DFT results

Q: What does r2SCAN+rVV10 give for C18H18Br2O10 (P-1)?
A: The volume per atom is 9.8 A^3/atom.
Experiment gives it a volume of 10.44 Å³/atom (120 K, diffraction).

Task: estimate the r²SCAN result for Sr2VS4 (Pnma).
Answer: Sr 4d partial density of states at the Fermi level per eV per Sr atom 0.043, V 3d partial density of states at the Fermi level per eV per V atom 1.15 and S 3p partial density of states at the Fermi level per eV per S atom 0.11

Task: estimate the r²SCAN result for FrCuF4 (P4/mbm).
Answer: energy separation between the two highest valence bands 0.15 eV

Q: What does r2SCAN+rVV10 give for C9H13ClCuN2O3 (P2_1)?
A: The calculated direct band gap is 1.94 eV.

Q: What does r2SCAN+rVV10 give for Na3Tl3SnCl8 (R-3m)?
A: The closest Na–Cl contact distance is 2.81 Å, the closest Sn–Cl contact distance is 2.85 Å and the closest Tl–Cl contact distance is 3.18 Å.

Task: estimate the r2SCAN+rVV10 result for Sc3In2Te6 (C2/m).
Answer: density of states at the Fermi energy 0.29 per eV per atom

Task: estimate the r²SCAN result for Zr4AlSn (I422).
Answer: imaginary part of the dielectric constant due to interband transitions at 0.5 eV 60, imaginary part of the dielectric constant due to interband transitions at 0.75 eV 35, imaginary part of the dielectric constant due to interband transitions at 1 eV 33, imaginary part of the dielectric constant due to interband transitions at 1.25 eV 21, imaginary part of the dielectric constant due to interband transitions at 1.5 eV 19 and imaginary part of the dielectric constant due to interband transitions at 2 eV 19

Q: What does HSE06 give for Ba4In6O13 (Iba2)?
A: The calculated direct band gap is 1.65 eV and the calculated Eg (with SOC) is 1.65 eV.